With PBEsol, we obtain for Ti₂Ga [Cmcm, No. 63] a volume of 15.7 Å³ per atom. Experiment gives Ti2Ga (P63/mmc) a volume of 16.15 Å³/atom (diffraction).
With rVV10, we obtain for ZrTaSe2Te2 [C2/m] a volume of 26.9 Å³ per atom.
Calculations on Sr₂Ag₄Te₃S [Amm2, No. 38] with PBEsol (remark: doubtful: it relaxed to a cell whose proportions differ from the given one's by over 8%) yield a volume of 25.2 Å³ per atom.
Calculations on ZrPtGe [P6₃mc, No. 186] with SevenNet-0 (machine-learned potential) yield a volume of 18.1 Å³ per atom. Experimentally, ZrPtGe (Pnma) has a volume of 16.91 Å³/atom (295 K, diffraction).
Calculations on Ca₂PtSi [P2₁/m, No. 11] with vdW-DF3-opt1 yield a volume of 23.7 Å³ per atom.
With PBEsol, we obtain for ScInO₃ [R3̄, No. 148] a volume of 13.1 Å³ per atom.
With r²SCAN+D3(BJ), we obtain for Lu5SbTeO12 [P1] a volume of 13.0 Å³ per atom.
Calculations on MgBePbGeP₄ [I4̄, No. 82] with PBEsol yield a volume of 21.2 Å³ per atom.
Calculations on NiAu [P4/nmm] with PBEsol yield a volume of 13.7 Å³ per atom.
With r²SCAN+SOC, we obtain for CuGe2As3 [Imm2] a volume of 22.0 Å³ per atom.
With r²SCAN+D3(BJ), we obtain for HfZrTaS₆ [Cm, No. 8] a volume of 21.3 Å³ per atom.
With PBEsol, we obtain for RhAsP [P2₁/c, No. 14] a volume of 16.0 Å³ per atom.
Calculations on Mg2Hg3Te5 [F222] with HSE06 yield a volume of 34.7 Å³ per atom.
Calculations on CaMgW₂O₈ [I4̄, No. 82] with HSE06 yield a volume of 12.1 Å³ per atom.
With r2SCAN, we obtain for FrAgSnCl₅F [P1, No. 1] a volume of 31.6 Å³ per atom.
With PET-OMAD-S (machine-learned potential), we obtain for VRh₈ [I4/mmm, No. 139] a volume of 13.3 Å³ per atom.
With PBEsol, we obtain for LaSnSe [I4/mmm, No. 139] a volume of 27.4 Å³ per atom.
With r2SCAN, we obtain for HfZrIrGa3 [R3m] a volume of 16.6 Å³ per atom.
With r2SCAN, we obtain for ScMo₂Al₄ [I4/mmm, No. 139] a volume of 16.5 Å³ per atom.
Calculations on Ag₆SbAsO₈ [P23, No. 195] with LAK yield a volume of 15.8 Å³ per atom.
With PBEsol, we obtain for rutile WO₂ a volume of 10.9 Å³ per atom. In experiments on WO2 (P21/c), the volume is 11.09 Å³/atom (diffraction).
Calculations on ZrTiSi₂O₈ [I4̄, No. 82] with MACE-MPA-0+D3(BJ) (machine-learned potential) yield a volume of 9.5 Å³ per atom.
With MACE-MPA-0 (machine-learned potential), we obtain for MoCo₅ [P6̄2m, No. 189] a volume of 11.4 Å³ per atom.
With PBEsol, we obtain for CsRb₃Pd₂H₄ [Amm2, No. 38] a volume of 23.6 Å³ per atom.